First-principles data

| compound | symmetry | lab value | method | cell volume per atom [Å3/atom] |
|---|---|---|---|---|
| Hf2CuAg3 | P4mm | - | DFT (r2SCAN) | 17.6 |
| Sc2AlSi2 | C2/m | - | DFT (r2SCAN) | 17.6 |
| Ba3Mg7Ag4 | C2/m | - | DFT (r2SCAN) | 27.5 |
| FePt3Zn | C2/c | - | DFT (r2SCAN) | 14.4 |
| Ca5Zn6 | Cmmm | - | DFT (r2SCAN) | 24.9 |
| BrFORa2 | P3m1 | - | r2SCAN+rVV10 | 28.4 |
| AcCaO6Pu | P-31c | - | r2SCAN+U | 16.4 |
| Cs2CaZn2O4 | C2/m | - | DFT (r2SCAN) | 17.5 |
| B2H8Mn | I4_1/acd | volume = 8.51 Å³/atom (295 K, diffraction) | DFT (r2SCAN) | 8.1 |
| BiO6Rb2Y2 | C2/m | - | DFT (r2SCAN) | 18.8 |
| BiLi2PuS4 | P2/m | - | DFT (r2SCAN) | 21.6 |
| Cl6CsRb | P2/m | - | r2SCAN+rVV10 | 29.2 |
| BiMnPd14 | P4/mmm | - | DFT (r2SCAN) | 15.4 |
| CuF8Li2Ru | Cmmm | - | r2SCAN+U | 11.0 |
| Cl3IIn4 | Cmmm | - | r2SCAN+rVV10 | 33.7 |
| C11H16O5 | P-1 | - | r2SCAN+rVV10 | 8.2 |
| C2H6CsNO4S2 | P2_1/c | volume = 13.01 Å³/atom (diffraction) | r2SCAN+rVV10 | 12.6 |
| Sr12RhAu6 | R-3 | - | DFT (r2SCAN) | 37.4 |
| IrN2PtSr2 | Pmmm | - | DFT (r2SCAN) | 18.7 |
| AgSn3Sr3 | C2/m | - | DFT (r2SCAN) | 31.7 |
| CaPPd | P-6m2 | - | DFT (r2SCAN) | 19.9 |
| FePd4V | P4/mmm | - | DFT (r2SCAN) | 14.4 |
| Cu4Si3Y | P4/mmm | - | DFT (r2SCAN) | 14.9 |
| AuCs | Cmcm | AuCs (Pm-3m): volume = 38.71 Å³/atom (diffraction) | DFT (r2SCAN) | 40.1 |
| CuS5Sb2Sc | Cmc2_1 | - | r2SCAN+rVV10 | 22.0 |
| Al2NiY | Cmcm | - | DFT (r2SCAN) | 17.7 |
| Bi3SY5 | P6_3/mcm | - | r2SCAN+rVV10 | 26.2 |
| Na4PbSi2Te6 | C2 | - | r2SCAN+rVV10 | 30.6 |
| Ca2NbIr3 | P63/mmc | - | DFT (r2SCAN) | 18.6 |
| Ga4RhRu2Y | R-3m | - | DFT (r2SCAN) | 16.2 |
| CuIn | P6/mmm | - | DFT (r2SCAN) | 18.4 |
| ClCuO2Pb | Cmcm | - | DFT (r2SCAN) | 17.9 |